the (001) cubic Mo4GaS8 surface (film 9.8 angstroms in thickness) was studied in GGA-PBE, where its calculated band gap equals 0.00 eV.
Within HSE, the (11-20) MgCd2Te3 surface (P3m1, No. 156) (film 9.3 angstroms in thickness) is found to have a calculated band gap of 2.46 eV.
Within AM05, the (110) surface of NaBi (P4/mmm) (12.0 Å film) is found to have a calculated band gap of 0.00 eV. In experiments on bulk NaBi (L1_0, P4/mmm), the band gap is 0 eV (a metal, no gap).
The (11-20) surface of BaMg2P2 (P-3m1) (8.8 Å film) was studied in PBE0@PBE, where its calculated band gap equals 2.85 eV.
Within HSE06@PBE, the (11-20) NaInSe2 surface (R-3m, No. 166) (film 4.0 angstroms in thickness) is found to have a calculated band gap of 3.05 eV.
Al2SbAs (P-4m2, No. 115) was studied in GW (G0W0@PBE), where its calculated band gap equals 1.26 eV.
Within GGA-PBEsol, the (100) VWN2 surface (Imm2, No. 44) (film 7.0 angstroms in thickness) is found to have a calculated band gap of 0.00 eV.
Within PBE0@PBE, the (100) ZrO2 surface (P42/nmc, No. 137) (film 3.6 angstroms in thickness) is found to have a calculated band gap of 6.22 eV. In experiments on bulk ZrO2 (tetragonal, P42/nmc), the band gap is 5.8 eV.
the (111) face-centered cubic Pd surface (film 17.9 angstroms in thickness) was studied in r²SCAN+SOC, where its calculated band gap equals 0.00 eV. Experimentally, bulk Pd (Fm-3m) has a band gap of 0 eV (a metal, no gap).
Within r²SCAN, the (110) B1 InSe surface (film 4.2 angstroms in thickness) is found to have a calculated band gap of 0.00 eV. In experiments on bulk InSe (R3m), the band gap is 1.35 eV (at an unstated temperature, from exciton peaks in transmission).
Within PBE+D3(BJ), Hf4TiSe10 (C2/m, No. 12) is found to have a calculated band gap of 0.00 eV.
rhombohedral NaNbO3 (R3c, No. 161) was studied in GGA-PBEsol, where its calculated band gap equals 2.79 eV. In the lab, NaNbO3 (Pbcm) shows a band gap of 3.4 eV (photoconductivity).
the (100) HfNi2Si2 surface (I4/mmm, No. 139) (film 5.6 angstroms in thickness) was studied in WC, where its calculated band gap equals 0.00 eV.
SnPtS4 (P2/m, No. 10) was studied in HSE06@PBE, where its calculated band gap equals 1.27 eV.
cubic Li2S was studied in HSE06@PBE, where its calculated band gap equals 4.32 eV.
The (001) surface of rock-salt AgCl (Fm-3m) (14.0 Å film) was studied in HSE06@PBE, where its calculated band gap equals 2.47 eV. As measured, bulk AgCl (NaCl-type, Fm-3m) has a band gap of 3.25 eV (single crystal, indirect, optical absorption).
Within HSE06@PBE, GaAlPSb (R3m, No. 160) is found to have a calculated band gap of 0.89 eV.
Within GGA-PBEsol, the (11-20) RbBa2PCl2 surface (P-6m2, No. 187) (film 8.9 angstroms in thickness) is found to have a calculated band gap of 0.94 eV.
Within GGA-PBEsol, the (11-20) surface of ZnGeN2 (P3m1) (6.4 Å film) is found to have a calculated band gap of 0.40 eV. Experimentally, bulk ZnGeN2 (Pna21) has a band gap of 3.2 eV (powder, diffuse reflectance at room temperature).
A (11-20) film of MgAl2Si2 (about 8 Å thick (on the ordered crystal's own axes), with Sn for the outermost Al) was studied in HSE, where its calculated band gap equals 0.00 eV.
Within DFT-LDA, the (11-20) CuPt-ordered InGaP2 surface (R3m, No. 160) (film 8.0 angstroms in thickness) is found to have a calculated band gap of 1.23 eV. Experiment gives bulk Ga0.5In0.5P (CuPt-ordered, R3m) a band gap of 1.85 eV (298 K, ordered alloy, smallest gap observed).
GaAl3O6 (R-3) was studied in r²SCAN+D3(BJ), where its calculated band gap equals 5.83 eV. As measured, GaAl3O6 (alloy, R-3c) has a band gap of 7.88 eV (film, XPS energy-loss onset).
Within GGA-PBE, the (110) ZrTiCu2 surface (P4/mmm, No. 123) (film 4.4 angstroms in thickness) is found to have a calculated band gap of 0.00 eV.
Within PBE0@PBE, SbPO4 (P21/m, No. 11) is found to have a calculated band gap of 6.02 eV.